Computed values

rhombohedral Ba2CaTa2O8 in R-3m by HSE06 => electron effective mass m* 0.44 m₀
Cu2SnS3 in Imm2 by LDA => mean atomic volume 19.0 Å^3/atom [observed: Cu2SnS3 (Cc): volume = 20.11 Å³/atom (diffraction)]
TaZnNi in P63/mmc by SCAN+rVV10 => calculated energy band gap 0.00 eV
HfVWSi6 in Fmm2 by PBEsol (remark: without LO-TO splitting) => highest phonon wavenumber at q = 0 (without LO–TO splitting) 404 1/cm